Within LDA, a niobium-on-tungsten substitution (Nb$_\text{W}$) (next to 6 O) in WOSe in P$\bar{6}$m2, no. 187 (dopant: Nb, 12.5%) is found to have a theoretical widest gap near the Fermi level of 0.209 eV and a theoretical gap between filled and empty levels of 0.000 eV. manganese(II) chromite (MnCr$_{2}$O$_{4}$) in F$\bar{4}$3m, no. 216 was studied in r2SCAN, where its theoretical widest gap near the Fermi level equals 1.818 eV and its theoretical gap between filled and empty levels equals 1.818 eV. As measured, MnCr2O4 (Fd-3m) has a band gap of 2.5 eV (single crystal, 10 K, optical conductivity onset from reflectivity). zinc-blende MgSe in F-43m was studied in PW91, where its theoretical widest gap near the Fermi level equals 2.550 eV and its theoretical gap between filled and empty levels equals 2.550 eV. Experiment gives it a band gap of 4.0 eV (zincblende). Within PBE0, a neutral oxygen vacancy defect (Vac$_\text{O}$) in α-PbO2-type tin(IV) oxide in Pbcn, no. 60 (48-atom host supercell) is found to have a theoretical widest gap near the Fermi level of 2.704 eV and a theoretical gap between filled and empty levels of 2.704 eV. When SnO2 (Pbcn) is measured, the band gap is 3.74 eV (film, optical transmission). Within HSE06, a neutral indium vacancy defect (Vac$_\text{In}$) (site 2 of 3) in ordered In$_{0.75}$Ga$_{0.25}$P in P1, no. 1 (32-atom host supercell) is found to have a theoretical widest gap near the Fermi level of 1.264 eV and a theoretical gap between filled and empty levels of 0.000 eV. Experimentally, In0.75Ga0.25P (P63mc) has a band gap of 1.6 eV (nanostructure, 10 K, photoluminescence assigned to band-to-band emission). ordered CdS$_{0.5}$Se$_{0.5}$ in P3m1, no. 156 was studied in mBJ, where its theoretical widest gap near the Fermi level equals 1.953 eV and its theoretical gap between filled and empty levels equals 1.953 eV. Within r²SCAN+rVV10, a neutral mercury-on-sulfur antisite (Hg$_\text{S}$) in wurtzite mercury(II) sulfide (36-atom host supercell) is found to have a theoretical widest gap near the Fermi level of 0.293 eV and a theoretical gap between filled and empty levels of 0.071 eV. In experiments on undoped HgS (red, P3121), the band gap is 2.07 eV. Neutral interstitial lithium (Li$_\text{i}$) in β-lithium orthoarsenate (32-atom host supercell) was studied in r²SCAN+D4, where its theoretical widest gap near the Fermi level equals 4.965 eV and its theoretical gap between filled and empty levels equals 0.000 eV. A neutral Ti vacancy (site 2 of 3) in ZrTi3O8 in Cm (36-atom cell) was studied in vdW-DF-C09, where its theoretical widest gap near the Fermi level equals 1.494 eV and its theoretical gap between filled and empty levels equals 0.000 eV. A phosphorus-on-sulfur substitution (P$_\text{S}$) (site 1 of 2) in lithium bisulfide (LiHS) in Pmc2$_{1}$, no. 26 (substitution level 1/8) was studied in PBEsol, where its theoretical widest gap near the Fermi level equals 2.155 eV and its theoretical gap between filled and empty levels equals 0.337 eV. potassium hexabromostannate(IV) (K$_{2}$SnBr$_{6}$) in P2$_{1}$/c, no. 14 was studied in PBEsol, where its theoretical widest gap near the Fermi level equals 2.459 eV and its theoretical gap between filled and empty levels equals 1.713 eV. Neutral interstitial hydrogen (H$_\text{i}$) in CdMnSe$_{2}$ in Cm, no. 8 (32-atom host supercell) was studied in PBEsol, where its theoretical widest gap near the Fermi level equals 0.698 eV and its theoretical gap between filled and empty levels equals 0.698 eV. MgHgZnTe$_{3}$ in P3m1, no. 156 was studied in HSE06@PBE, where its theoretical widest gap near the Fermi level equals 1.178 eV and its theoretical gap between filled and empty levels equals 1.178 eV. Within PBE+D4, a nitrogen-on-carbon substitution (N$_\text{C}$) (site 5 of 7) in 21R-carborundum (dopant: N, 14.3%) is found to have a theoretical widest gap near the Fermi level of 0.763 eV and a theoretical gap between filled and empty levels of 0.000 eV. Measurements on undoped SiC (21R, R3m) find a band gap of 2.86 eV (4.2 K, indirect, exciton gap (exciton binding energy not added)). Neutral interstitial lithium (Li$_\text{i}$) in ordered Ge$_{1.5}$Si$_{1.5}$N$_{4}$ in R$\bar{3}$m, no. 166 (28-atom host supercell) was studied in mBJ, where its theoretical widest gap near the Fermi level equals 2.709 eV and its theoretical gap between filled and empty levels equals 0.000 eV. Within HSE06@PBE, Sb substituting for Se in GeSSe in Cc (12.5% Sb) (remark: doubtful) is found to have a theoretical widest gap near the Fermi level of 0.671 eV. Within r2SCAN, a cadmium-on-gallium substitution (Cd$_\text{Ga}$) in GaAl$_{2}$P$_{3}$ in P3m1, no. 156 (substitution level 1/4) is found to have a theoretical widest gap near the Fermi level of 1.587 eV and a theoretical gap between filled and empty levels of 0.000 eV. Within PBE, a neutral tellurium vacancy defect (Vac$_\text{Te}$) (next to 2 Bi and 1 Sb) in a sheet of BiSbTe$_{3}$ (20-atom host supercell) is found to have a theoretical widest gap near the Fermi level of 0.384 eV and a theoretical gap between filled and empty levels of 0.384 eV. Within r²SCAN+rVV10, a bromine-on-tellurium substitution (Br$_\text{Te}$) (site 2 of 4) in SnGe$_{4}$STe$_{4}$ in R3m, no. 160 (dopant: Br, 25%) is found to have a theoretical widest gap near the Fermi level of 0.427 eV and a theoretical gap between filled and empty levels of 0.000 eV. Sn$_{2}$GeSiO$_{8}$ in C2, no. 5 was studied in HSE06@PBE, where its theoretical widest gap near the Fermi level equals 4.410 eV and its theoretical gap between filled and empty levels equals 4.410 eV. A magnesium-on-gallium substitution (Mg$_\text{Ga}$) in corundum-type gallium sesquioxide (substitution level 1/16) was studied in SCAN, where its theoretical widest gap near the Fermi level equals 3.477 eV and its theoretical gap between filled and empty levels equals 0.000 eV. Measurements on undoped Ga2O3 (α, corundum, R-3c) find a band gap of 5.1 eV. A neutral selenium vacancy defect (Vac$_\text{Se}$) (site 1 of 4) in ordered W$_{0.75}$Mo$_{0.25}$Se$_{2}$ in Pmm2, no. 25 (24-atom host supercell) was studied in LDA, where its theoretical widest gap near the Fermi level equals 0.505 eV and its theoretical gap between filled and empty levels equals 0.505 eV. Within HSE06, Al$_{2}$B$_{3}$N$_{5}$ in Cm, no. 8 is found to have a theoretical widest gap near the Fermi level of 4.292 eV and a theoretical gap between filled and empty levels of 4.292 eV. A sulfur-on-tellurium substitution (S$_\text{Te}$) (next to 3 Ge and 3 Sc) in ScGe$_{2}$SbTe$_{5}$ in P3m1, no. 156 (substitution level 1/20) was studied in rev-vdW-DF2, where its theoretical widest gap near the Fermi level equals 0.284 eV and its theoretical gap between filled and empty levels equals 0.284 eV. Within PBEsol, In substituting for Ge (site 3 of 5) in Ge5SiN8 in Pm (10% In) (remark: doubtful: the moment doesn't fit the electron count, so bands are partly filled on this k-mesh) is found to have a theoretical widest gap near the Fermi level of 1.980 eV and a theoretical gap between filled and empty levels of 0.000 eV. Within HSE06, γ-Ge3N4 in Fd-3m is found to have a theoretical widest gap near the Fermi level of 3.232 eV and a theoretical gap between filled and empty levels of 3.232 eV. A phosphorus-on-sulfur substitution (P$_\text{S}$) (next to 1 Mo and 2 W) in ordered W$_{0.5}$Mo$_{0.5}$S$_{2}$ in Pmma, no. 51 (substitution level 1/16) was studied in rev-vdW-DF2, where its theoretical widest gap near the Fermi level equals 0.525 eV and its theoretical gap between filled and empty levels equals 0.000 eV. When undoped W0.5Mo0.5S2 (alloy, P63/mmc) is measured, the band gap is 1.4 eV (photoluminescence at ambient conditions). Hf2TiVO8 in Pm was studied in r2SCAN, where its theoretical widest gap near the Fermi level equals 2.331 eV and its theoretical gap between filled and empty levels equals 0.780 eV. Within PBE, a neutral zirconium vacancy defect (Vac$_\text{Zr}$) (site 3 of 4) in ZrSnC$_{2}$ in P3m1, no. 156 (48-atom host supercell) (remark: doubtful) is found to have a theoretical widest gap near the Fermi level of 0.762 eV. Neutral interstitial lithium (Li$_\text{i}$) in CuAu-ordered Ga$_{0.5}$Al$_{0.5}$N (32-atom host supercell) was studied in PBE, where its theoretical widest gap near the Fermi level equals 2.875 eV and its theoretical gap between filled and empty levels equals 0.000 eV. A fluorine-on-oxygen substitution (F$_\text{O}$) (site 2 of 4) in BST 50/50 (BaSrTi$_{2}$O$_{6}$) in Pmm2, no. 25 (dopant: F, 16.7%) was studied in PBEsol, where its theoretical widest gap near the Fermi level equals 1.915 eV and its theoretical gap between filled and empty levels equals 0.000 eV. Experimentally, Ba0.5Sr0.5TiO3 (alloy, Pm-3m) has an optical gap of 3.96 eV (film). Within PBE, a neutral cesium vacancy defect (Vac$_\text{Cs}$) (14-fold site) in Cs$_{2}$Na$_{2}$TeS in P4mm, no. 99 (24-atom host supercell) is found to have a theoretical widest gap near the Fermi level of 2.124 eV and a theoretical gap between filled and empty levels of 0.000 eV.